Calculated properties

rhombohedral BiScS3 [R3c]
functional: SCAN+rVV10
directionally averaged hole effective mass (harmonic mean): 0.990 mₑ

CsBrCl2 [P63/mmc], +1% biaxial strain in the (0001) plane
functional: vdW-DF
electron band mass: 2.07 mₑ

Rb2LiAuH6 [I4/mmm], +0.5% uniaxial strain along [100]
functional: r²SCAN
elastic strain energy: 0.004 meV per atom
longitudinal stress in uniaxial tension (+) or compression (−): 0.132 GPa

monoclinic W4S3Se5 [Pm], +1.6% biaxial strain in the (001) plane
functional: r2SCAN+D3(BJ)
maximum first-shell Se–neighbour separation r_max: 2.544 Å
relative change in the (001) interplanar spacing: -0.627 %

tetragonal CoW4Nb5 [P4/mmm], -1.5% biaxial strain in the (100) plane
functional: HSE06
remark: not the ground state; doubtful
DOS near EF (about ±0.2 eV): 0.514 states/eV per atom
elastic strain energy: 10.04 meV per atom
average in-plane stress (tensile positive): -6.103 GPa

cubic Mn2Zr [Fd-3m]
functional: MS2
DOS near EF (about ±0.2 eV): 0.488 states/eV per atom
spin polarization P close to the Fermi level: -13.96 %
maximum local spin moment: 1.019 Bohr magnetons

tetragonal Al2Pt4MnV [P4mm], +0.75% shear strain between [100] and [001]
functional: HSE06
DOS near EF (about ±0.4 eV): 0.236 states/eV per atom
maximum local spin moment: 4.245 Bohr magnetons

MgCdHg4S6 [Cm], -0.8% uniaxial strain along [100]
functional: r²SCAN
electron band mass: 0.10 mₑ

monoclinic Ga3Al5Sb4As4 [Cm]
functional: TASK
calculated energy band gap: 0.68 eV

chalcopyrite GaAgTe2, +1.5% biaxial strain in the (001) plane, other dimensions held
functional: GGA-PBEsol
calculated minimum direct band gap: 0.176 eV
experiment: unstrained GaAgTe2 (I-42d): band gap 1.36 eV

orthorhombic Y2SiGe [Amm2]
functional: MACE-MPA-0 (machine-learned potential)
compression modulus: 78 GPa

monoclinic C10H8N2 [P2_1/c]
functional: HSE06+D3
length of lattice vector a: 3.974 Å
cell parameter along the b axis: 9.212 Å
c: 11.50 Å
density: 1.232 g/cm3
average nearest-neighbor distance: 1.163 Å
β (conventional cell): 89.73 deg
experiment: a = 3.975, b = 9.263, c = 11.591 Å (100 K, diffraction, on the paper's own axes)

trigonal Ta2Sn3SSe9 [P3m1]
functional: TM
remark: doubtful: it includes the strain energy of another functional's geometry
ΔHf: -0.57 eV atom⁻¹

COS [R3m], +2% biaxial strain in the (10-10) plane
functional: r2SCAN+D3(BJ)
remark: doubtful
directionally averaged hole effective mass (harmonic mean): 3.615 mₑ

cubic Ni2ZrMg [Fm-3m]
functional: AM05
DOS near EF (about ±0.4 eV): 0.744 states/eV per atom

monoclinic VNiO4 [P2/c]
functional: r²SCAN
shortest Ni nearest-neighbour distance: 1.912 Å
maximum first-shell Ni–neighbour separation r_max: 1.950 Å

cubic TiSrO3 [Pm-3m]
functional: vdW-DF-C09
calculated energy band gap: 1.84 eV
experiment: band gap 3.1 eV (perovskite, indirect)

tetragonal AgSb2PSe2 [I-4m2], on the lattice of AgIn2PSe2
functional: r²SCAN
average nearest-neighbor distance: 2.573 Å
mean distance d_avg of the 4 nearest atoms from the Sb site: 2.661 Å

monoclinic SnV2HfS8 [P2/m], spins ferromagnetic
functional: SCAN+rVV10
calculated energy band gap: 0.00 eV

orthorhombic V2SSe3 [Pmn2_1], on the lattice of Sn2SSe3
functional: r2SCAN+rVV10
DOS near EF (about ±0.4 eV): 0.631 states/eV per atom
spin polarization P close to the Fermi level: 50.98 %
maximum local spin moment: 1.669 Bohr magnetons

trigonal Sn2Ge13Si [P3m1], +1.8% shear strain between [0001] and [11-20]
functional: r²SCAN
calculated energy band gap: 0.00 eV

C10H6As4S4 [Fmmm]
functional: LDA
remark: doubtful: it includes the strain energy of another functional's geometry
ΔHf: 0.26 eV atom⁻¹

orthorhombic Sb2O2Se [Immm], at 1.5 GPa
functional: GGA-PBEsol
V/N: 20.2 A^3/atom

rhombohedral PbGaAlBr6 [R3], -0.5% uniaxial strain along [11-20]
functional: rev-vdW-DF2
V/N: 33.3 A^3/atom

orthorhombic Ag2KAsO4 [I222]
functional: rMS-RPBEl
V/N: 17.0 A^3/atom
experiment: Ag2KAsO4 (I-42m): volume 15.42 Å³/atom (293 K, diffraction)

brownmillerite Fe2Sr2O5 [Pbcm], +0.8% uniaxial strain along [010]
functional: r²SCAN
magnetic moment: 1.06 μ_B/atom

orthorhombic Cd8SeTe7 [Pmm2], on the lattice of Hg8SeTe7
functional: LDA
calculated energy band gap: 0.30 eV

SrMnAl6 [P4/mmm]
functional: GGA-PBEsol
V/N: 19.5 A^3/atom

trigonal ZrMoSeTe3 [P3m1], +0.75% shear strain between [11-20] and [0001]
functional: r2SCAN+rVV10
average nearest-neighbor distance: 2.745 Å
shortest Se nearest-neighbour distance: 2.660 Å
maximum first-shell Se–neighbour separation r_max: 2.669 Å

monoclinic MnCdSe2 [Cm], +1.6% biaxial strain in the (001) plane
functional: mBJ
maximum local spin moment: 4.258 Bohr magnetons

stannite CdCu2GeSe4 [I-42m], -2.4% uniaxial strain along [110]
functional: GGA-PBEsol
V/N: 22.4 A^3/atom

hexagonal ZnRhLa [P-62m]
functional: GGA-PBEsol
calculated energy band gap: 0.00 eV